Calculated properties

Calculations on PbZnSe2 in Pmn21 with PET-OMAD-S (machine-learned potential) yield a V/N of 26.7 Å³/atom. Experiment gives unstrained SO3 (P21/c) a volume of 13.78 Å³/atom (diffraction). With HSE06+D3(BJ), we obtain for sulfur(VI) oxide in P21/c (biaxially strained by +2% in the (010) plane) a V/N of 13.8 Å³/atom. Calculations on RbLi2Sb in R3m with PET-OMat-S (machine-learned potential) yield a V/N of 32.9 Å³/atom. Calculations on AuCuAl in P3m1 with r²SCAN yield a V/N of 14.6 Å³/atom. With vdW-DF3-opt2, we obtain for Sc2GeTe in P63/mmc a V/N of 22.8 Å³/atom. With AM05, we obtain for V5W4 in P-3m1 a V/N of 14.2 Å³/atom. Calculations on Ba4Sb3AsO14 in C2/m with GGA-PBEsol yield a V/N of 14.3 Å³/atom. In the lab, unstrained CuSnF6 (P-1) shows a volume of 13.44 Å³/atom (diffraction). With GGA-PBEsol, we obtain for CuSnF6 in P-1 (ε_[010] = -4.5%, uniaxial) a V/N of 13.1 Å³/atom. Calculations on NiCuIn4 in P4/mmm with r²SCAN yield a V/N of 20.1 Å³/atom. Calculations on La2HfN in Immm with r2SCAN+D3(BJ) yield a V/N of 25.4 Å³/atom. Calculations on Cs2CdS2 in Ibam (biaxially strained by +1.6% in the (010) plane) with MACE-MPA-0 (machine-learned potential) yield a V/N of 36.8 Å³/atom. With mBEEF, we obtain for Y2VAsO8 in I-4m2 a V/N of 13.4 Å³/atom.